At the r2SCAN meta-GGA level, marcasite-type iron diphosphide shows a Debye-averaged speed of sound of 6.23 km s⁻¹, a highest acoustic velocity v_max over all propagation directions of 9.73 km s⁻¹, a minimum sound velocity over all directions of 4.71 km s⁻¹, a longitudinal acoustic impedance of the polycrystalline aggregate of 46.4 MRayl and an amorphous limit of the lattice thermal conductivity at 300 K from the Cahill model of 1.48 W m-1 K-1.
According to r2SCAN meta-GGA, scheelite-type barium tungstate in I41/a, #88 has a Debye-averaged speed of sound of 2.26 km s⁻¹, a highest acoustic velocity v_max over all propagation directions of 4.36 km s⁻¹, a minimum sound velocity over all directions of 1.53 km s⁻¹, a longitudinal acoustic impedance of the polycrystalline aggregate of 25.0 MRayl and an amorphous limit of the lattice thermal conductivity at 300 K from the Cahill model of 0.64 W m-1 K-1.
At the r²SCAN+rVV10 level, Cu2MgSnTe4 in I-42m, #121 shows a Debye-averaged speed of sound of 2.08 km s⁻¹, a highest acoustic velocity v_max over all propagation directions of 3.95 km s⁻¹, a minimum sound velocity over all directions of 1.43 km s⁻¹, a longitudinal acoustic impedance of the polycrystalline aggregate of 20.4 MRayl and an amorphous limit of the lattice thermal conductivity at 300 K from the Cahill model of 0.42 W m-1 K-1.
At the r²SCAN+rVV10 level, gallium(III) nitride shows a Debye-averaged speed of sound of 4.77 km s⁻¹, a highest acoustic velocity v_max over all propagation directions of 8.11 km s⁻¹, a minimum sound velocity over all directions of 3.98 km s⁻¹, a longitudinal acoustic impedance of the polycrystalline aggregate of 46.6 MRayl and an amorphous limit of the lattice thermal conductivity at 300 K from the Cahill model of 1.38 W m-1 K-1. Experimentally, it has a mean speed of sound of 4.939 km/s (single crystal, average of measured single-crystal elastic constants).